First-principles data

Within MACE-MPA-0 (machine-learned potential), calcite-type BFeO₃ (+1.6% uniaxial strain along [0001]) (remark: not the ground state) is found to have a volume of 9.4 Å3/atom. Experiment gives unstrained BFeO3 (R-3c) a volume of 8.95 Å³/atom (diffraction).
Cs3MnCo2F9 (P63/mmc) was studied in PBE+U, where its volume equals 16.9 Å3/atom.
Within DFT-PBE, tetragonal Ba₄ORbSb₃ (I4/mcm, no. 140) (-2% biaxial strain in the (001) plane) is found to have a volume of 36.9 Å3/atom.
Within DFT-PBE, hexagonal Al₃CoNd₃Pr₅ (P6₃mc, no. 186) is found to have a volume of 28.8 Å3/atom.
Within DFT-PBEsol, alpha-F₂Pb (Pnma, no. 62) (-0.5% biaxial strain in the (010) plane) is found to have a volume of 15.7 Å3/atom. In experiments on unstrained F2Pb (Pnma), the volume is 15.91 Å³/atom (diffraction).
rhombohedral AlCu₆Ir (R3̄m, no. 166) (-1% biaxial strain in the (0001) plane) was studied in DFT-r2SCAN, where its volume equals 12.1 Å3/atom.
trigonal Co₇Fe₃ (P3m1, no. 156) was studied in DFT-PBE, where its volume equals 11.1 Å3/atom.
Within PBE+D3(BJ), Si2GeO6 (C222) (+2% biaxial strain in the (010) plane) is found to have a volume of 14.8 Å3/atom.